First-principles data

PET-MAD-S 1.6 (machine-learned potential) predicts that CdMg3Te4 (P-43m) (-0.5% uniaxial strain along [111]) has an atomic volume of 34.0 Å^3/atom. Experiment gives BeO (P63mc) a volume of 6.90 Å³/atom (diffraction). AM05 gives zinc-blende beryllium monoxide an atomic volume of 6.9 Å^3/atom.